Benchmark for Pr2Zn17 (R-3m)

Volume
- calculated, r2SCAN: 16 Å³/atom
- calculated, PBE: 16.61 Å³/atom
- experiment: 16.58 Å³/atom (diffraction)